Calculated properties

CuHgO2 (P2_1/c) was studied in r2SCAN+rVV10, where its theoretical band gap equals 0.74 eV.
CaY2HfO6 (R3) was studied in HSE06, where its theoretical band gap equals 6.40 eV.
BaNi2S2 (I4/mmm) was studied in PBE, where its theoretical band gap equals 0.00 eV.
NaOsSiO6 (P312) was studied in r2SCAN, where its theoretical band gap equals 0.41 eV.
Within HSE06, SrLuO(PO4) (C2/c) is found to have a theoretical band gap of 5.19 eV.
Within r2SCANh, AlSb3O8 (C2) is found to have a theoretical band gap of 3.77 eV.
Cs2BaSrBi2 (P2_1/m) was studied in HSE06 with spin-orbit coupling, where its theoretical band gap equals 1.08 eV.
WSeBr3 (C2/m) was studied in HSE06, where its theoretical band gap equals 1.54 eV.
Within PBE, GdMgAg2 (Fm-3m) is found to have a theoretical band gap of 0.00 eV.
Within r2SCANh, NaLa3ZnO6 (R-3c) is found to have a theoretical band gap of 4.89 eV.
lead tetrafluoride (I4_1/amd) was studied in r2SCAN+rVV10, where its theoretical band gap equals 2.28 eV.
Experimentally, H2O (ice, P63/mmc) has an optical gap of 7.4 eV (ultraviolet absorption edge). Within DD-r2SCANH, ice IX (water) is found to have a theoretical band gap of 10.88 eV.
Experimentally, NaSbS2 (C2/c) has a band gap of 1.73 eV (monoclinic, powder, 300 K, UV-Vis diffuse reflectance). Within r2SCAN+rVV10, alpha-sodium antimony disulfide is found to have a theoretical band gap of 1.01 eV.
Experiment gives MgPtSi (phase not stated) a band gap of 0 eV (a metal, no gap). MgPtSi (Pnma) was studied in r2SCAN, where its theoretical band gap equals 0.00 eV.
Na2ZnO2 (Ibam) was studied in r2SCAN, where its theoretical band gap equals 2.01 eV.
Zr3O (P-31m) was studied in r2SCAN, where its theoretical band gap equals 0.00 eV.
Within r2SCAN+rVV10, TlOBr (Pmmn) is found to have a theoretical band gap of 1.00 eV.
NpPd3Si2 (Imma) was studied in PBE, where its theoretical band gap equals 0.00 eV.
La2YIr2 (P4/mbm) was studied in r2SCAN, where its theoretical band gap equals 0.00 eV.
Na3Cd2Cl7 (R-3m) was studied in HSE06, where its theoretical band gap equals 4.18 eV.
Within HSE06, TaI2Cl3 (Pmmn) is found to have a theoretical band gap of 2.95 eV.
Within r2SCAN+U, manganese oxyhydroxide (P1) is found to have a theoretical band gap of 0.76 eV.
Within HSE06, Cs5At4Cl (P4/mmm) is found to have a theoretical band gap of 3.92 eV.
Li4SrBi2 (R-3m) was studied in r2SCAN, where its theoretical band gap equals 0.92 eV.